| compound | space group | system | method | remark | magnetization M [μ_B/atom] | experiment |
|---|---|---|---|---|---|---|
| V2OF5 | C2 | -3.6% biaxial strain in the (001) plane | DFT-HSE06 | - | 0.38 | - |
| spinel CoNi<sub>2</sub>O<sub>4</sub> | Fd-3m | - | DFT-PBEsol | doubtful | 0.14 | - |
| B20-type MnGe | - | - | DFT-r2SCAN | - | 1.26 | saturation moment per atom = 1 μB (cubic B20 (FeSi type), ceramic, high-field magnetisation) |
| cubic CmPt<sub>2</sub> | Fd-3m | +1% uniaxial strain along [111] | WC | - | 2.31 | - |